First-principles data

Q: What does vdW-DF3-opt2 give for the (010) surface of RuB (Immm) (7.4 Å film) (remark: doubtful: it includes the strain energy of another functional's geometry)?
A: The surface energy is 3.43 J/m².

Q: What does MACE-MPA-0 (machine-learned potential) give for Y6C2PS3 (C2/m, monoclinic) (remark: without LO-TO splitting)?
A: The highest zone-center phonon frequency is 389 cm⁻¹.

Task: estimate the HSE06 result for SnSSe(110) surface (F-43m, cubic) (9.4 Å film).
Answer: calculated band gap 1.33 eV
When SnSSe (alloy, P-3m1) is measured, the band gap is 1.59 eV (nanostructure, diffuse reflectance).

Task: estimate the r²SCAN result for In replacing Ga (site 3 of 4) in Ga8PAs7 (P2, monoclinic) (1 in 16).
Answer: substitution energy 0.30 eV

Q: What does r²SCAN give for InAl5Sb2As4 (Pm)?
A: The calculated band gap is 1.00 eV.

Task: estimate the HSE06 result for the neutral Pt vacancy in SnPdPtRh (Pmmm, orthorhombic) (32-atom cell, from the pure elements) (remark: doubtful: it includes the strain energy of another functional's geometry).
Answer: formation energy 1.50 eV

Q: What does r²SCAN give for Rh2Ti(100) surface (Pnma, orthorhombic) (10.5 Å film)?
A: The work function is 4.17 eV.

Task: estimate the HSE06 result for Ir replacing Ge in Cu2GeTe3 (Cm, monoclinic) (1 in 5) (remark: doubtful: it includes the strain energy of another functional's geometry).
Answer: substitution energy 1.02 eV